When TaGe (space group F-43m) (at 4 GPa) is calculated with DFT (PBE), the atomic volume is 24.1 Å3/atom. When SnSSe (space group Cm) is calculated with DFT (PBEsol), the atomic volume is 24.8 Å3/atom. When Ruddlesden-Popper Sr3Mo2O7 (space group I4/mmm) is calculated with DFT (PBE), the atomic volume is 13.7 Å3/atom. When MgNiSiO4 (space group Pnma) is calculated with PBE+U, the atomic volume is 10.5 Å3/atom. We ran DFT (PBEsol) on PZT 50/50 (space group P4mm) and found that its atomic volume is 13.4 Å3/atom. When fluorite-type lutetium dihydride (biaxial ε∥ = -0.5%, (111) plane) is calculated with DFT (PBEsol), the atomic volume is 10.1 Å3/atom. As measured, unstrained LuH2 (Fm-3m) has a volume of 10.62 Å³/atom (diffraction). We ran DFT (PBE) on HfZrNb2O8 (space group P2/m) (+0.8% uniaxial strain parallel to [001]) and found that its atomic volume is 10.8 Å3/atom. We ran SevenNet-l3i5 (machine-learned potential) on Ba2ZrPbO6 (space group P4/mmm) (biaxial ε∥ = +2.4%, (001) plane) and found that its atomic volume is 16.5 Å3/atom. When rock-salt CaS (space group Fm-3m) is calculated with PBE+D3, the atomic volume is 22.8 Å3/atom. As measured, it has a volume of 23.03 Å³/atom (diffraction). When Cd6SSe5 (space group P2/m) is calculated with SevenNet-l3i5 (machine-learned potential), the atomic volume is 23.3 Å3/atom. When rock-salt titanium mononitride (space group Fm-3m) is calculated with GFN1-xTB (tight binding), the atomic volume is 9.2 Å3/atom. In the lab, TiN (Fm-3m) shows a volume of 9.51 Å³/atom (diffraction). When Sr3FeTeO7 (space group I4mm) is calculated with CHGNet 0.3.0 (machine-learned potential), the atomic volume is 14.6 Å3/atom.